tetragonal Mn2ThSi4O12 (space group P4/nbm, No. 125) / r2SCAN+U+rVV10 / mean atomic volume: 11.8 A^3/atom
cotunnite-type BaF2 / r2SCAN+rVV10 / mean atomic volume: 17.5 A^3/atom [lab value: BaF2 (Fm-3m): volume 19.86 Å³/atom (diffraction)]